DFT results

cubic CaZnMn₄Se₈ in F4̄3m
functional: MACE-MPA-0 (machine-learned potential)
remark: not the ground state
average volume per atom: 24 Å3/atom

hexagonal potassium antimonide
functional: PET-OMAD-S (machine-learned potential)
average volume per atom: 42 Å3/atom
lab value: volume = 42.02 Å³/atom (diffraction)

monoclinic MgCdZn₂O₄ in Cm
functional: GGA-PBEsol
average volume per atom: 13 Å3/atom

alpha-AgF2 in Pbca
functional: r2SCAN+D3(BJ)
average volume per atom: 14 Å3/atom
lab value: volume = 13.59 Å³/atom (diffraction)

Al3GaN4 in Pm
functional: DFT-LDA
average volume per atom: 10 Å3/atom

trigonal TiMoN₂ in P3̄m1
functional: MACE-MPA-0 (machine-learned potential)
average volume per atom: 10 Å3/atom

orthorhombic Fe₃CoNi₄B₄ in Amm2
functional: r2SCAN meta-GGA
average volume per atom: 9 Å3/atom

monoclinic GeSiO₄ in C2
functional: SevenNet-0 (machine-learned potential)
average volume per atom: 16 Å3/atom